Cu$_{2}$PBr (space group P$\bar{6}$m2) by rev-vdW-DF2 -> cell volume per atom 20.7 Å^3/atom
rhombohedral aluminum carbide by CHGNet 0.3.0 (machine-learned potential) -> lowest ω$_{opt}$(Γ) (< 0 if imaginary) 141.7 1/cm
Ag$_{3}$Li (space group P6$_{3}$/mmc), under biaxial strain of +3% in the (0001) plane by PET-OMat-S (machine-learned potential) -> E(ε) − E(0) 9.530 meV per atom, mean in-plane normal stress in the tension-positive convention 2.801 GPa
InB$_{2}$N$_{3}$, free-standing 2D crystal, in-plane uniaxial ε = +3%, ⊥ shortest lattice translation by DFT (LDA) -> E(ε) − E(0) 15.82 meV per atom, uniaxial membrane stress (negative in compression) 4.934 N/m
AlIn$_{2}$Y$_{2}$N$_{5}$ (space group Imm2), P = 9 GPa by PET-MAD-S 1.6 (machine-learned potential) -> cell volume per atom 12.1 Å^3/atom
manganese selenide (space group Cmc2$_{1}$) by r2SCAN0 -> theoretical electronic band gap 4.63 eV [observed: MnSe (NaCl type, Fm-3m): band gap 2.5 eV]
Al$_{2}$TaZr (space group Pmm2), in the ZrTaSi$_{2}$ lattice by DFT (PBE) -> ⟨d$_{NN}$⟩ 2.668 angstrom, Al-site bond length averaged over the 12 nearest neighbours 2.916 angstrom
SnGe (space group F$\bar{4}$3m) by revPBE (remark: without LO-TO splitting) -> maximum zone-center phonon frequency (no LO-TO splitting) 218 1/cm
In3GaTeSe3 (space group P3m1) by PET-OMat-S+D3(BJ) (machine-learned potential) -> c$_{44}$ 11.26 GPa
Mg4SSe3 (space group Pm), -1.2% uniaxial strain along [001] by DFT (PBEsol) -> largest Se–ligand distance in the first coordination shell 2.582 angstrom, avg. transverse strain ε$_{T}$ 0.442 %
ScFeAl2O6 (space group P-3m1) by PET-OMat-S (machine-learned potential) (remark: not the ground state) -> bulk modulus K 193 GPa
Cd$_{2}$AsCl (space group P3m1), under biaxial strain of -1.2% in the (0001) plane by DFT (PBE) -> (0001) out-of-plane strain 1.315 %
2H-calcium digermanide, under biaxial strain of +3% in the (0001) plane by DFT (PBEsol) -> (0001) out-of-plane strain -2.102 %
SnSi$_{4}$C$_{5}$ (space group R3m), -2.4% strain applied along the [1$\bar{1}$00] axis by DFT (PBEsol) -> cell volume per atom 11.2 Å^3/atom
Hf$_{2}$S$_{3}$Te (space group Ima2) by MACE-MPA-0 (machine-learned potential) -> cell volume per atom 25.4 Å^3/atom
In$_{2}$GeSiO$_{7}$ (space group Cm), under biaxial strain of +3.6% in the (001) plane by HSE06@PBE -> theoretical direct gap E$_{g}$,dir 3.602 eV
iron phosphate-II, antiferromagnetic order between adjacent (001) planes by DFT (LDA) -> net spin moment 0.00 μ_B/atom
LiCo$_{4}$PBi$_{2}$ (space group P4/mmm) by WC (remark: doubtful) -> ΔE$_{f}$ 0.02 eV atom⁻¹
InPd$_{5}$As (space group P4/mmm), under biaxial strain of -3% in the (001) plane by DFT (PBEsol) -> cell parameter a 3.870 angstrom, c-axis length 7.202 angstrom, ρ$_{calc}$ 11.11 g/cc, ⟨d$_{NN}$⟩ 2.544 angstrom, minimum distance from Pd to its nearest neighbors 2.467 angstrom, largest Pd–ligand distance in the first coordination shell 2.834 angstrom [observed: unstrained InPd5As (P4/mmm): a = 3.986, c = 6.981 Å (powder XRD)]
AlGa$_{2}$InO$_{6}$ (space group R3), under biaxial strain of -1.5% in the (0001) plane by MACE-MPA-0+D3(BJ) (machine-learned potential) -> cell volume per atom 10.0 Å^3/atom
Al3As2Sb (space group P3m1) by DFT (PBE) -> hole effective mass (harmonic mean over directions) 0.278 mₑ
Cu$_{4}$As$_{2}$Se (space group P$\bar{6}$m2) by rVV10 (remark: doubtful: it includes the strain energy of another functional's geometry) -> ΔE$_{f}$ 0.25 eV atom⁻¹
CoCu (space group P-3m1) by EAM (force field) (remark: without LO-TO splitting) -> maximum zone-center phonon frequency (no LO-TO splitting) 296 1/cm
Ga$_{2}$BAl$_{3}$N$_{6}$ (space group P31m), under biaxial strain of +2% in the (0001) plane by DFT (PBEsol) -> cell volume per atom 10.1 Å^3/atom